Calculated properties

Q: What does r2SCAN meta-GGA give for Zr2TaC (No. 194)?
A: The density of states within about 0.4 eV of the Fermi energy is 0.774 states/eV per atom.

Q: What does r2SCAN meta-GGA give for Sc3Cu2AuSi3 (No. 38) (remark: doubtful: it includes the strain energy of another functional's geometry)?
A: The formation energy from the elements is -0.73 eV/atom.

When MgGeN2 (Pna21) is measured, the band gap is 4.28 eV (film, optical transmittance).
Q: What does HSE06@PBE give for magnesium germanium nitride(11-20) surface (No. 156) (4.8 Å thick film)?
A: The computed minimum direct band gap is 1.964 eV.

Task: estimate the DFT (PBE) result for titanium arsenide (No. 194).
Answer: density of states within about 0.2 eV of the Fermi energy 0.469 states/eV per atom

In the lab, HfO2 (monoclinic, P21/c) shows a band gap of 5.7 eV.
Task: estimate the GW (G0W0@PBEsol) result for tetragonal hafnium dioxide.
Answer: computed energy band gap 6.15 eV

Q: What does DFT (PBE) give for Hf2SiGeO8 (P-1)?
A: The electron band mass is 0.60 m_0.

Q: What does DFT-LDA give for FePtNi (P3m1) (remark: doubtful: it includes the strain energy of another functional's geometry)?
A: The formation energy from the elements is 0.03 eV/atom.

Q: What does DFT (PBEsol) give for ScInAl2O6 (No. 164) (remark: without LO-TO splitting)?
A: The maximum zone-center phonon frequency (no LO-TO splitting) is 774 cm^-1.